W [Im-3m], (110) surface, 13.5 Å film by DFT-PBE => N(E) within ~0.2 eV of EF 0.615 states/eV per atom
alpha-tin selenide [#62], nanosheet, 4 layers by DFT (LDA) => electron affinity 3.92 eV; vs experimental value: SnSe (orthorhombic (GeS-type, Pnma)): electron affinity 4.03 eV ((100) face, photoemission plus optical absorption)
HfVO4 [Cmmm], (100) surface, 9.8 Å film by DFT (LDA) (remark: doubtful: it includes the strain energy of another functional's geometry) => surface energy per unit area 1.26 J/m^2
La3YO6 [#156], neutral oxygen vacancy (site 4 of 6), 30-atom cell, from the pure elements by DFT-PBE => formation energy 6.35 eV
Nb3CN2 [#155], neutral niobium vacancy, 24-atom cell by DFT (LDA) (remark: doubtful: the average over energy may be far from the value at the Fermi level itself, and can even change the other way) => N(E) within ~0.4 eV of EF 0.401 states/eV per atom
Sc5InN6 [#12] by PET-OMAD-S+D3(BJ) (machine-learned potential) => K0 204 GPa
MoGeSi [I4mm], (110) surface, 9.3 Å film by PBEsol+SOC => workfunction 4.35 eV
MnBi2P2I2 [#166] by rev-vdW-DF2 => maximum site-projected spin moment 4.064 μ_B
ZrSi5C6 [R3], neutral Si vacancy (site 3 of 3), 24-atom cell, from the pure elements by DFT-PBE => formation energy 7.41 eV
SrAgSF (1 0 0) surface [#129], 6.1 Å film by DFT-r2SCAN => mean NN distance 2.446 Å, z_max − z_min of the slab's atomic positions 4.309 Å, shortest interatomic distance 2.348 Å
carbon [#69], nanosheet, 3 layers by r2SCAN+rVV10 => mean NN distance 1.417 Å, thickness between the outermost atoms 6.750 Å, mean layer spacing 3.375 Å
SnSiS4 [#82] by DFT-r2SCAN (remark: doubtful: it includes the strain energy of another functional's geometry) => mixing energy relative to SnS2 and SiS2 in the I-42d structure -18.19 meV per atom
Sn2SSe [R-3m] by DFT-PBE => lattice parameter a 4.211 Å, c-axis lattice parameter 20.61 Å, density 5.483 g/cm³, mean NN distance 2.957 Å, shortest interatomic distance 2.937 Å
Cr4S3Se3 [#146], neutral chromium vacancy (site 3 of 4), 30-atom cell, from the pure elements by DFT-r2SCAN => formation energy 4.21 eV
Co3Al4 (0 0 1) surface [#12], 13.5 Å film by DFT-PBEsol => N(E) within ~0.2 eV of EF 0.980 states/eV per atom
tungsten ditelluride, nanosheet by DFT-PBE => IP 4.68 eV